First-principles data

| Crystal | Space group | Case | Functional | Computed widest gap near the Fermi level [eV] | Computed gap between filled and empty levels [eV] | measured |
|---|---|---|---|---|---|---|
| gamma-gallium selenide | R3m | - | r2SCAN0 | 2.776 | 2.776 | band gap = 2.0 eV |
| trigonal Pb6S3Se2Te | P-3m1 | neutral point defect Te_Se, supercell of 36 atoms | PBE0 | 1.386 | 1.386 | - |